Simulation summary

## W2SnSe6 in Pc
r2SCAN+rVV10 results
magnetic moment: 0.00 μB per atom

## SnPbTe2 in Fd-3m
r2SCAN+rVV10 results
magnetic moment: 0.00 μB per atom

## Heusler AlTiCo2 in Fm-3m
PBEsol results
magnetic moment: 0.24 μB per atom
experimental value: saturation moment per atom 0.185 μB

## IrCo3FeTh in P-6m2
r2SCAN results
magnetic moment: 1.34 μB per atom

## MgCuO2 in C2/m
r2SCAN results
magnetic moment: 0.00 μB per atom

## Cr3Cu2TeS4 in P6/mmm
r2SCAN results
magnetic moment: 0.00 μB per atom

## CaNaAs in P-62m
r2SCAN results
magnetic moment: 0.00 μB per atom

## Bi5MnLaCa3 in P4/nmm
r2SCAN results
magnetic moment: 0.00 μB per atom